## MgCaS2 in P4/mmm, +1.2% (001) biaxial strain
DFT (r2SCAN) results
strain energy Es: 2.730 meV per atom
average in-plane stress (tensile positive): 1.789 GPa

## YLu2F3Br6 in C2/m, +1% uniaxial strain along [001]
PET-OMAD-S+D3(BJ) (machine-learned potential) results
min. optical phonon freq. at Γ (imag. as negative): 31.35 1/cm

## ordered Hf0.5Ti1.5SiC3 in P3m1
optB88-vdW results
calculated E_gap: 0.73 eV

## Sr2SSe in R-3m
PET-OMAD-S (machine-learned potential) results
energy relative to the P4/mmm phase: -8.33 meV per atom

## lanthanum orthotantalate in I41/a
WC results
remark: doubtful: it includes the strain energy of another functional's geometry
ΔEf: -3.45 eV per atom

## HgCs2Po2 in C2/m, uniaxial strain ∥ [001]: +1.5%
B1WC results
calculated Eg^dir: 1.935 eV

## NbP in Pnma
DFT (PBEsol) results
calculated E_gap: 0.00 eV
expt.: NbP (I41md): band gap 0 eV (a metal, no gap)

## BaCa2PBi in P4mm
DD-r²SCANH results
calculated Eg^dir: 2.185 eV

## BiGaF6 in R-3, -0.5% biaxial strain in the (11-20) plane
hybrid DFT (HSE06) results
calculated Eg^dir: 6.642 eV
strain energy Es: 0.191 meV per atom
average in-plane stress (tensile positive): -0.311 GPa

## Bi2SrO6 in P-31m
SG4 results
low-frequency dielectric constant: 11.7

## Mn2GeS4 in I-42m
DFT (r2SCAN) results
remark: doubtful: it relaxed to a cell whose proportions differ from the given one's by over 8%
polycrystalline P-wave velocity: 4.199 km s⁻¹
transverse elastic wave velocity in the polycrystal: 2.196 km s⁻¹
θD from elastic constants: 257.7 K

## molybdenum diphosphide in Cmc21
SOGGA11 results
mean atomic volume: 14.7 Å^3/atom

## Al4Cu4Mo3V in I4mm, at 16 GPa
MACE-MPA-0 (machine-learned potential) results
mean atomic volume: 12.9 Å^3/atom

## GaMg in Pm-3m
DFT (PBEsol) results
mean atomic volume: 18.7 Å^3/atom
expt.: GaMg (I41/a): volume 19.16 Å³/atom (diffraction)

## BiInSe2 in R3m
RPA@r²SCAN results
ΔEf: -0.39 eV per atom

## PbSr2Se3 in P-3m1
vdW-DF3-opt1 results
ΔEf: -1.65 eV per atom